## La2S6W (No. 148), at 4.5 GPa
RPBE results
remark: doubtful
electronic density of states near the Fermi level (within about 0.2 eV): 0.187 states/eV per atom

## Ag3Cu3N2 (No. 115), +1.5% uniaxial strain along [110]
DFT-PBE results
hole effective mass (harmonic mean over directions): 0.269 mₑ
E_strained − E_unstrained: 0.516 meV atom⁻¹
tension-positive uniaxial stress: 0.681 GPa

## GeO6Si2 (No. 21), +1.6% uniaxial strain along [001], other dimensions held
HSE06@PBE results
theoretical E_g (direct): 6.273 eV

## CMo2Nb2O3 (No. 156), on the lattice of Nb2Mo2CN3
DFT-PBEsol results
electronic density of states near the Fermi level (within about 0.2 eV): 0.658 states/eV per atom

## Se (No. 152)
DFT-PBEsol results
density: 5.465 g cm⁻³
average nearest-neighbor distance ⟨d_NN⟩: 2.439 Å
lattice constant a: 4.027 Å
lattice parameter c: 5.125 Å
mean bond length between the Se site and its 2 nearest neighbours: 2.439 Å
measured: density = 4.79 g/cm³ (metallic, 298 K), a = 4.36, c = 4.95 Å (298 K, crystalline)

## Na3Ag3O2I2 (P-4m2)
DFT-PBEsol results
G_H: 15.86 GPa
polycrystalline Young's modulus (Hill): 42.69 GPa
C11: 60.06 GPa
C12: 34.64 GPa
C13: 38.59 GPa

## AsEr (No. 216)
DFT-PBE results
atomic volume: 34.0 Å3/atom
measured: AsEr (Fm-3m): volume = 23.54 Å³/atom (diffraction)

## Cu2SnGeO6 (R3)
MACE-MPA-0 (machine-learned potential) results
atomic volume: 10.7 Å3/atom

## ordered GeS0.25Te0.75 (No. 6), +1.5% biaxial strain in the (010) plane
rev-vdW-DF2 results
atomic volume: 26.9 Å3/atom

## LiO4V2 spinel, started as Imma
DFT-r2SCAN results
remark: doubtful: it includes the strain energy of another functional's geometry
energy relative to the P21/m phase: -77.62 meV atom⁻¹

## AlGa3Sb4 (P-43m), -3.6% biaxial strain in the (110) plane
DFT-PBE results
atomic volume: 28.7 Å3/atom

## O3PbSr (No. 140)
DFT-PBEsol results
atomic volume: 14.8 Å3/atom
measured: O3PbSr (Pnma): volume = 14.54 Å³/atom (diffraction)

## NiPtRuTi (No. 99)
PET-OMat-S (machine-learned potential) results
E_f: -0.31 eV/atom

## fluorite-type Al2Cu
DFT-PBE results
atomic volume: 16.1 Å3/atom
measured: Al2Cu (I4/mcm): volume = 14.96 Å³/atom (diffraction)

## Al2BN4Y (No. 8), at 6 GPa
HSE06@PBE results
theoretical band gap E_g: 3.02 eV

## ordered In0.25Ga0.75P0.25As0.75 (No. 25), +3% uniaxial strain along [010], other dimensions held
DFT-PBE results
theoretical band gap E_g: 0.00 eV

## Ga2Sr (No. 191), -1.5% uniaxial strain along [1-100]
DFT-r2SCAN results
lattice constant a: 4.262 Å
lattice parameter c: 4.797 Å
density: 4.951 g cm⁻³
average nearest-neighbor distance ⟨d_NN⟩: 2.781 Å
minimum first-shell coordination distance d_min of Ga: 2.460 Å
longest Ga–X distance (X = first-shell neighbor): 2.478 Å
measured: unstrained Ga2Sr (P6/mmm): a = 4.348, c = 4.736 Å (Guinier powder XRD)

## ordered Mg0.5Zn0.5O (No. 31), +1% uniaxial strain along [010]
PET-OMat-S (machine-learned potential) results
E_strained − E_unstrained: 0.265 meV atom⁻¹
tension-positive uniaxial stress: 0.676 GPa

## wurtzite ZnTe (P63mc), +1.6% biaxial strain in the (0001) plane
DFT-PBE results
E_strained − E_unstrained: 4.092 meV atom⁻¹
mean in-plane stress σ_∥ (positive = tensile): 1.431 GPa

## ordered AlP0.5As0.5 (No. 156), +2% uniaxial strain along [0001]
RPBE results
hole effective mass (harmonic mean over directions): 0.338 mₑ
E_strained − E_unstrained: 3.671 meV atom⁻¹
tension-positive uniaxial stress: 2.610 GPa

## NiO6Pb2W (No. 225)
DFT-r2SCAN results
magnetic moment: 0.20 μ_B/atom

## CoFePtRh (No. 47), on the lattice of FeCoPtNi
DFT-PBEsol results
average nearest-neighbor distance ⟨d_NN⟩: 2.548 Å
mean bond length between the Rh site and its 12 nearest neighbours: 2.570 Å

## ordered Sn0.5Ge0.5S (No. 8)
DFT-PBE results
atomic volume: 23.3 Å3/atom

## Ga5P4As (R3m), -0.8% uniaxial strain along [1-100]
DFT-PBEsol results
electron effective mass m*: 0.33 mₑ